First-principles data

When Ni is calculated with MACE-MPA-0 (machine-learned potential), the shear modulus (VRH average) is 94.94 GPa, the VRH-averaged elastic modulus E is 248.4 GPa, the c11 is 290.1 GPa, the c12 is 179.1 GPa, the c44 is 136.0 GPa and the isotropic Poisson ratio (VRH) is 0.308. When Ni (Fm-3m) is measured, the shear modulus is 78 GPa (fcc), the Young's modulus is 207 GPa (fcc, average), the C11 is 251 GPa (fcc, single crystal), the C12 is 150 GPa (fcc, single crystal), the C44 is 123.5 GPa (10 MHz pulse-echo) and the Poisson's ratio is 0.3 (fcc).

We ran PET-OMAD-S+D3(BJ) (machine-learned potential) on a sheet of BN (remark: without LO-TO splitting) and found that its maximum zone-center phonon frequency (no LO-TO splitting) is 1342 cm^-1.

When MgIrAs₂ [R3m] (at 6 GPa) is calculated with LDA, the calculated band gap is 0.00 eV.

We ran GFN1-xTB (tight binding) on Pd and found that its shear modulus (VRH average) is 8.16 GPa, its VRH-averaged elastic modulus E is 24.04 GPa, its c11 is 151.7 GPa, its c12 is 149.2 GPa and its c44 is 21.65 GPa. Experimentally, it has a shear modulus of 44 GPa (ultrasonic pulse-echo overlap), a Young's modulus of 115 GPa (fcc, 293 K, static), a C11 of 234 GPa, a C12 of 176 GPa (cubic, single crystal, 298 K, adiabatic) and a C44 of 71.7 GPa (fcc, 298 K).

We ran vdW-DF-cx on AgCuCl₂ [P-4m2] (remark: doubtful: it relaxed to a cell whose proportions differ from the given one's by over 8%) and found that its E_form is -0.40 eV/atom.

When chalcopyrite ZnGeP₂ [I-42d] is calculated with r2SCAN, the average volume per atom is 19.9 A^3/atom. In experiments on it, the volume is 20.05 Å³/atom (diffraction).

When CuCaP [P-62m] is calculated with PET-OMAD-S+D3(BJ) (machine-learned potential) (remark: without LO-TO splitting), the maximum zone-center phonon frequency (no LO-TO splitting) is 358 cm^-1.

When HfWO5 [Pc] (+1.5% shear strain between [010] and [100]) is calculated with PBE, the E_strained − E_unstrained is 0.462 meV atom⁻¹ and the τ_shear is 0.694 GPa.

When Ge₂InSbTe₅ [P-3m1] (ordered, space group P-3m1, 33% unlike pairs) is calculated with rev-vdW-DF2, the density of states N(E) averaged over approximately E_F ± 0.4 eV is 0.340 states/eV per atom and the relative energy vs. P3m1 ordering is 1.302 meV atom⁻¹.

We ran PBE on YCr₄B₄ [Ccce] and found that its length of lattice vector a is 7.232 Å, its lattice constant b is 7.256 Å and its c lattice constant is 7.393 Å.

We ran PBE+D3(BJ) on NbVReWS₈ [Pmm2] and found that its E_form is -0.91 eV/atom.

We ran LDA on cubic GaN and found that its average volume per atom is 11.2 A^3/atom. Measurements on GaN (P63mc) find a volume of 11.52 Å³/atom (diffraction).

We ran rev-vdW-DF2 on VWSe₂Te₂ [P3m1] and found that its average volume per atom is 22.8 A^3/atom.

We ran PBE on La₂CoSnO₆ [Fm-3m] (at 2.5 GPa) and found that its density of states N(E) averaged over approximately E_F ± 0.2 eV is 0.163 states/eV per atom, its spin polarization near E_F is -3.56 % and its max. atomic spin moment m_s is 0.094 μ_B.

When Ta₅WN₆ [Cm] is calculated with PET-OMAD-S (machine-learned potential), the bulk modulus B_0 is 308 GPa.

When a two-dimensional crystal of Ga₄TeSeS₂ (+4% in-plane biaxial strain) is calculated with r2SCAN, the E_strained − E_unstrained is 26.33 meV atom⁻¹ and the average in-plane stress (tensile positive) is 3.293 N/m.

When AgNiAsCl [R3m] is calculated with PET-OMAD-S (machine-learned potential), the average volume per atom is 17.3 A^3/atom.

We ran PET-OMat-S (machine-learned potential) on Ru₂PtNi [P3m1] and found that its shear modulus (VRH average) is 97.42 GPa, its VRH-averaged elastic modulus E is 258.6 GPa, its c11 is 412.9 GPa, its c12 is 178.1 GPa, its c13 is 159.7 GPa and its c33 is 420.1 GPa.

We ran PBE on Lu4ZrO4Se4 [C2/m] and found that its effective mass of electrons is 0.30 m0.

When TiCo [Pm-3m] ((001)-plane biaxial strain: -4.5%) is calculated with PBEsol (remark: doubtful; without LO-TO splitting), the maximum zone-center phonon frequency (no LO-TO splitting) is 239 cm^-1.

We ran rev-vdW-DF2 on W₂Mo₂STe₇ [Pm] (-1% axial strain in the [100] direction) and found that its calculated band gap is 0.69 eV.

We ran PBE on CrFe₂P₁₂ [P2₁/c] and found that its max. atomic spin moment m_s is 1.760 μ_B.

When WTi₂SnS₈ [C2/m] (+2% axial strain in the [001] direction) is calculated with MS2, the calculated band gap is 0.00 eV.

We ran PET-OMat-S (machine-learned potential) on InGa₂Al₂Sb₅ [R3m] (remark: without LO-TO splitting) and found that its maximum zone-center phonon frequency (no LO-TO splitting) is 310 cm^-1.